Simulation summary

1. Hf₃NbC₄ (112̄0) (space group R3̄m), 8.1 Å film: DFT-PBE surface energy 3.39 J m⁻²
2. chalcopyrite ZnSiAs2 (space group I-42d): DFT-PBEsol heat of formation -0.14 eV/atom [lab value: formation enthalpy -92.9 kJ/mol]
3. Si₃Ge₃N₈ (space group Cc), O replacing N (O_{N}) (site 4 of 8), 1 in 16: DFT-PBEsol ΔE_sub -0.47 eV
4. NaCl-type YS (001), 16.4 Å film: DFT (LDA) average DOS within approximately ±0.2 eV of the Fermi level 0.415 states/eV per atom
5. AlBN₂, (112̄0)-oriented film, about 7 Å thick (on the ordered crystal's own axes), with In for the outermost Al: PBE0@PBE EA 2.79 eV
6. InBi (100) (space group P4/nmm), 7.5 Å film: DFT-PBEsol electron work function 4.05 eV
7. O3-NaCrO₂: DFT-r2SCAN (remark: not the ground state) largest atomic spin magnetic moment 2.894 μ_B
8. GaAlAs2 (space group F-43m), Sn substituting for Al, 12.5% Sn: DFT-PBEsol calculated largest gap near E_F 0.644 eV, calculated ε(lowest unoccupied) − ε(highest occupied) 0.000 eV
9. hexagonal GeSb₂Te₄ (space group R3̄m): rev-vdW-DF2 length of lattice vector a 4.287 Å, lattice parameter c 41.04 Å, ρ 6.303 g/cm^3, mean nearest-neighbor separation 3.008 Å, average layer spacing d_avg 13.68 Å [lab value: a = 4.25, c = 41 Å (trigonal), density 6.467 g/cm³ (stable, layered, calculated from lattice parameters)]
10. BaSrZn2O2S2 (space group Amm2): r²SCAN+D3(BJ) reciprocal of the direction-averaged inverse hole effective mass 0.713 m_0, Hill shear modulus 42.65 GPa, Young's modulus (Voigt–Reuss–Hill average) 107.1 GPa, maximum zone-centre phonon frequency ω_max of the modelled cell 632.5 cm-1, E_mix (ref. SrZnOS and BaZnOS, both Cmcm) 5.967 meV/atom
11. rutile SnO₂ (100), 11.9 Å film: HSE06@PBE calculated min. direct gap 3.079 eV [lab value: bulk SnO2 (P42/mnm): band gap 3.6 eV (300 K, optical)]
12. AlSb (space group F4̄3m): HSE06@PBE calculated band gap E_g 1.79 eV [lab value: band gap 1.58 eV (indirect)]